{"compound": "Ce2MnN3", "space_group": "Immm", "method": "r2SCAN", "V/N [A^3/atom]": 13.7, "experimental value": "volume 13.41 Å³/atom (diffraction)"}
{"compound": "BaLa2MnO6", "space_group": "Immm", "method": "r²SCAN+U", "V/N [A^3/atom]": 15.5}
{"compound": "Bi3LaO6", "space_group": "Ia-3", "method": "r²SCAN+rVV10", "V/N [A^3/atom]": 17.3}
{"compound": "GaNbO2", "space_group": "R3m", "method": "r2SCAN", "V/N [A^3/atom]": 13.4}
{"compound": "FeMoSi", "space_group": "Pnma", "method": "PBEsol", "V/N [A^3/atom]": 12.3}
{"compound": "NiAlSb", "space_group": "Pmma", "system": "no spin", "method": "r²SCAN+rVV10", "V/N [A^3/atom]": 17.6}
{"compound": "InNZr", "space_group": "Pnma", "method": "r2SCAN", "V/N [A^3/atom]": 20.0}
{"compound": "AlB3CoHO8", "space_group": "Cmce", "method": "r2SCAN", "V/N [A^3/atom]": 7.0}
{"compound": "SeTaZr2", "space_group": "P4/nmm", "method": "r2SCAN", "V/N [A^3/atom]": 21.4}
{"compound": "CoTcO3", "space_group": "R-3", "method": "r²SCAN+U", "V/N [A^3/atom]": 10.8}
{"compound": "MgSnSb2", "space_group": "I-42d", "method": "r²SCAN+rVV10", "V/N [A^3/atom]": 34.3}
{"compound": "Nb2OTe2", "space_group": "P21/m", "method": "r²SCAN+rVV10", "V/N [A^3/atom]": 22.3}